First-principles data

Task: estimate the DFT-HSE06 result for trigonal Zn4Cd2S3Se3 (#156).
Answer: lowest optical phonon frequency at Γ (imaginary shown as negative) 29.02 cm^-1

Task: estimate the r2SCAN+D3(BJ) result for trigonal SnMo3S7Te (#156) (remark: without LO-TO splitting).
Answer: highest Γ-point phonon frequency 448 cm^-1

Task: estimate the DFT (LDA) result for tetragonal Al2Sr3O6 (#139) (remark: doubtful: it includes the strain energy of another functional's geometry).
Answer: E_form -3.29 eV atom⁻¹
In the lab, Al2Sr3O6 (Pa-3) shows a formation enthalpy of -844.79 kcal/mol (298 K).

Q: What does DFT-HSE06 give for KRb3Ge2As4 (Cm)?
A: The E_form is -0.46 eV atom⁻¹.

Task: estimate the DFT-PBEsol result for FrScS2 (P63/mmc).
Answer: computed bandgap energy 1.38 eV

Q: What does DFT (LDA) give for rhombohedral SnY2S (#166) (remark: without LO-TO splitting)?
A: The highest Γ-point phonon frequency is 331 cm^-1.

Q: What does DFT-HSE06 give for tetragonal IrSi2 (#140) (remark: without LO-TO splitting)?
A: The highest Γ-point phonon frequency is 489 cm^-1.

Q: What does B1WC give for β-TaNO (P21/c)?
A: The computed bandgap energy is 3.08 eV.
Experimentally, TaNO (P21/c) has an optical gap of 2.4 eV (at an unstated temperature, by diffuse reflectance).

Q: What does optB88-vdW give for tetragonal SnCu4 (#87)?
A: The V/N is 14.0 Å3/atom.

Q: What does DFT-HSE06 give for Zn3In2O6 (R3m) (-1.5% biaxial strain in the (0001) plane)?
A: The a-axis lattice constant is 3.356 Å, the unit cell dimension c is 42.42 Å, the calculated density is 6.281 g/cm3, the average nearest-neighbor distance ⟨dNN⟩ is 1.994 Å, the minimum first-shell distance around In is 1.938 Å and the longest In bond length in the first coordination shell is 2.212 Å.

Q: What does DFT-PBEsol give for CaAgP (P63/mmc)?
A: The Hill shear modulus is 39.39 GPa, the Young's modulus (Voigt–Reuss–Hill average) is 99.46 GPa, the Poisson's ratio (Hill) is 0.263, the vL (polycrystal) is 4.995 km s⁻¹, the transverse sound velocity vt of the polycrystalline aggregate is 2.834 km s⁻¹ and the Debye temperature ΘD from the average sound velocity is 344.5 K.

Task: estimate the PET-OMAD-S (machine-learned potential) result for trigonal Sn2Li2CaSr (#164).
Answer: lowest optical phonon frequency at Γ (imaginary shown as negative) 68.37 cm^-1

Q: What does rVV10 give for rhombohedral ZnMgAsI (#166)?
A: The C13 is 12.29 GPa, the C33 is 45.40 GPa, the C44 is 8.51 GPa and the Poisson's ratio (Hill) is 0.298.

Q: What does DFT-HSE06 give for 2H-AlAgO2 (uniaxial [0001] strain of +3%)?
A: The computed direct band gap is 3.490 eV.

Task: estimate the r2SCAN+D3(BJ) result for monoclinic IBrCl2 (#8).
Answer: V/N 33.7 Å3/atom

Task: estimate the r2SCAN+SOC result for Ti4IrAg (P4/mmm) (at 2 GPa).
Answer: density of electronic states g(E) within roughly 0.2 eV on either side of the Fermi level 0.485 states/eV per atom